Simulation summary

1. La₂LuYSb₂ [P4̄m2]: r2SCAN formation energy -1.00 eV per atom
2. CuZnP [F-43m]: r2SCAN formation energy -0.14 eV per atom
3. YNiBeSi [Cmcm], wavelength: 633, thickness: 10: PBEsol, from the optical spectrum plasma energy of the free electrons 3.68 eV
4. Th₄Pt₂Cd₃ [Cmmm]: PBEsol formation energy -0.49 eV per atom
5. hexagonal antiperovskite Ba₃SbN: r2SCAN calculated Kane energy of the transition across the least direct gap 0.00 eV
6. Nb₃As₂Se₅ [Pm3̄m]: a learned potential, on a structure that the potential relaxed and DFT didn't volume by a learned potential, on a structure that it relaxed and DFT didn't 18.69 Å³ per atom, formation energy by a learned potential, on a structure that it relaxed and DFT didn't -0.811 eV per atom, energy above rivals by a learned potential, on a structure that it relaxed and DFT didn't 17 meV per atom
7. Sc₃Al₂C₂O₂N [R3̄m]: r2SCAN static dielectric constant 26.2
8. mercury(II) iodide [P3̄m1]: HSE06 calculated band gap 1.99 eV; vs measured: HgI2 (phase not stated): band gap = 2.13 eV (single crystal, red crystal)
9. cesium bismuth bromide perovskite: HSE06+D3 formation energy -1.38 eV per atom
10. NiAs-type titanium monotelluride: PBE volume 21.4 Å³ per atom; vs measured: volume = 20.34 Å³/atom (diffraction)
11. LaCu₂ [P6/mmm]: PBEsol with the coupling to phonons Sommerfeld coefficient γ 5.81 mJ/(mol K²)
12. SrPd3B2 [P6/mmm]: r²SCAN, for the best-conducting or the mean polarisation energy of the lowest plasmon for the best-conducting or the mean polarisation 12.35 eV
13. barium zincate [P3₂21]: HSE06 calculated least direct gap 4.00 eV
14. BiTeI [P3m1]: r²SCAN+rVV10 density 6.64 g/cm³, energy above competing phases -32 meV/atom, cohesive energy 2.55 eV/atom; vs measured: density = 6.91 g/cm³
15. BaMo2As2 [Amm2]: r²SCAN+rVV10 density 6.18 g/cm³, energy above competing phases 32 meV/atom, cohesive energy 4.75 eV/atom, states at Fermi level 0.52 per eV per atom
16. Ag3VO4 [I-42m]: r2SCAN formation energy -1.23 eV per atom
17. RbAu₃ [P6̄2m]: r²SCAN, for the best-conducting or the mean polarisation energy of the lowest plasmon for the best-conducting or the mean polarisation 4.83 eV
18. Ti3Al [P63/mmc]: r2SCAN magnetic moment 0.00 μB per atom
19. scandium(III) oxide [R3̄c]: r²SCAN+D4 formation energy -3.88 eV per atom; vs measured: Sc2O3 (Ia-3): formation enthalpy = -1906.7 kJ/mol (298 K)
20. perovskite Ti₃AlC: r2SCAN width of the hyperbolic range of photon energy 0.00 eV, chroma C* 5, lightness L* 79, redness a* -5, yellowness b* -2, least plasma energy over polarisations 3.14 eV
21. lutetium oxyiodide [P4/nmm]: a calculation of effective masses (r²SCAN on HSE06+D3's structure, without spin-orbit coupling) hole mass in the lightest direction 0.46 mₑ, hole mass in the heaviest direction 3.07 mₑ, holes' distance to the next band at their edge 0.34 eV, electrons' least distance to the next band, among the states near their edge 0.00 eV, holes' least distance to the next band, among the states near their edge 0.00 eV
22. Na₃Sb₂Br₉ [C2]: r²SCAN+rVV10 formation energy -1.08 eV per atom
23. CaGa₂Ge₂O₈ [P2₁/c]: r2SCAN volume 13.9 Å³ per atom
24. ReSi2 [I4/mmm]: r2SCAN volume 13.1 Å³ per atom; vs measured: volume = 12.58 Å³/atom (diffraction)